Simulation summary

When unstrained SiC (phase not stated) is measured, the band gap is 3.26 eV. Calculations on 14H-carborundum (+1.6% isotropic strain within the (0001) plane) with r2SCAN+D3(BJ) yield a calculated band gap Eg of 2.09 eV.
When ZnO (P63mc) is measured, the highest zone-centre phonon is 552 cm⁻¹ (the silent B1 mode, at 10 K, by inelastic neutron scattering, on a single crystal). With DFT (LDA), we obtain for ZnO (F-43m) (-1.5% biaxial strain in the (110) plane) (remark: without LO-TO splitting) a highest phonon wavenumber at q = 0 (without LO–TO splitting) of 446 cm⁻¹.
Calculations on ordered AlSe0.75S0.25 (P3m1) (cell parameters taken from Ga4Se3S) with PBE+D3(BJ) yield an average nearest-neighbour interatomic distance of 2.433 Å and an Al-site bond length averaged over the 4 nearest neighbours of 2.464 Å.
With PBE+U, we obtain for Sr2SmFe3O8 (P4/mmm) a cell length a of 3.914 Å and a cell parameter along the c axis of 11.93 Å.
Calculations on TiTaSiGe (Pmmm) (-1% biaxial strain in the (010) plane) with MACE-MPA-0 (machine-learned potential) yield an average volume per atom of 15.8 Å^3/atom.
Calculations on cubic perovskite SrNbO3 (-1.5% strain along [110], no Poisson relaxation) with DFT-PBE yield a lowest optical-branch frequency at the BZ center (negative for an imaginary mode) of 85.32 cm⁻¹.
Calculations on GaAl2BN4 (Pmm2) with r2SCAN+D3(BJ) yield a hole conductivity effective mass (directional harmonic mean) of 1.797 m₀.
With DFT-r2SCAN, we obtain for Sc2V2GeSi (P4mm) a magnetization M of 0.18 μB/atom.
With PET-OMat-S (machine-learned potential), we obtain for GeSi2P4 (P21/m) (+2.4% biaxial strain in the (100) plane) an elastic strain energy of 7.586 meV/atom and an average in-plane normal stress (+ tensile, − compressive) of 2.290 GPa.
With DFT-PBEsol, we obtain for an isolated sheet of W3S4Se2 (+1.2% in-plane biaxial strain) (remark: doubtful) an ionisation energy of 5.32 eV.
With DFT-PBEsol, we obtain for HfZr6RuN8 (P2/m) a density of states within about 0.4 eV of the Fermi energy of 0.332 states/eV per atom.
With SevenNet-l3i5 (machine-learned potential), we obtain for TaNbAsP (Cm) (-2.25% biaxial strain in the (010) plane) an average volume per atom of 16.6 Å^3/atom.
When BiSCl (Pnma) is measured, a = 7.751, b = 3.995, c = 9.992 Å (diffraction, on the paper's own axes). When unstrained BiSCl (Pnma) is measured, the density is 6.04 g/cm³ (298 K, X-ray). Calculations on demicheleite-(Cl) (bismuth thiochloride) (under uniaxial strain of +3% in the [001] direction) with PBE+D3(BJ) yield a cell length a of 7.656 Å, a length of lattice vector b of 3.971 Å, a cell parameter along the c axis of 10.07 Å, a ρ of 5.997 g/cm^3, an average nearest-neighbour interatomic distance of 2.733 Å and a shortest S–neighbor distance in the first coordination shell of 2.637 Å.
Calculations on Al3P2As (C222) with PET-MAD-S 1.6 (machine-learned potential) yield a G_VRH of 44.78 GPa, a Hill Young's modulus EH of 112.0 GPa, an ω_max(Γ) of the simulation cell of 440.8 cm⁻¹, a total energy with respect to the I-4m2-ordered phase of -0.610 meV/atom, an isotropic Poisson ratio (VRH) of 0.251 and a HV (empirical estimate) of 6.761 GPa.
With DFT-PBEsol, we obtain for VP2O7 (P21/c) (-1.6% biaxial strain in the (001) plane) a magnetization M of 0.10 μB/atom.
Calculations on InGaSSe (P3m1) ((0001) in-plane biaxial strain of +3.6%, no out-of-plane cell relaxation) with MACE-MPA-0+D3(BJ) (machine-learned potential) yield a lowest optical-branch frequency at the BZ center (negative for an imaginary mode) of 18.73 cm⁻¹.